When rock-salt TaC [Fm-3m] is calculated with DFT-LDA, the electronic density of states near the Fermi level (within about 0.2 eV) is 0.318 states/eV per atom, the average band velocity magnitude at EF is 9.382 10⁵ m/s, the direction-averaged Drude plasma frequency is 8.162 eV and the bulk resistivity × MFP, directional mean is 7.031 10⁻¹⁶ Ω m². In the lab, it shows a plasma energy of 7.9 eV (fit to optical phase data).
When B5 N4 Sb1 [#119] is calculated with HSE06 hybrid DFT, the electronic density of states near the Fermi level (within about 0.2 eV) is 0.064 states/eV per atom.
We ran r2SCAN meta-GGA on Au3 La4 Zn1 [#123] (at 8 GPa) and found that its electronic density of states near the Fermi level (within about 0.2 eV) is 0.797 states/eV per atom.
We ran AM05+SOC on As1 Au1 Pt6 [#225] and found that its electronic density of states near the Fermi level (within about 0.2 eV) is 0.911 states/eV per atom.
When Ru3 W1 [#194] is calculated with HISS, the electronic density of states near the Fermi level (within about 0.2 eV) is 0.834 states/eV per atom.
We ran r2SCAN meta-GGA on Ru3 Zn1 [#187] and found that its electronic density of states near the Fermi level (within about 0.2 eV) is 0.560 states/eV per atom and its average band velocity magnitude at EF is 5.211 10⁵ m/s.
When As2 Mn2 Zr1 [#139] is calculated with MS-PBEl, the electronic density of states near the Fermi level (within about 0.2 eV) is 0.640 states/eV per atom, the spin polarisation in the vicinity of the Fermi level is 7.89 % and the largest atomic spin magnetic moment is 2.941 μB.
We ran DFT (PBEsol) on Ir1 V1 [#63] and found that its electronic density of states near the Fermi level (within about 0.2 eV) is 0.605 states/eV per atom.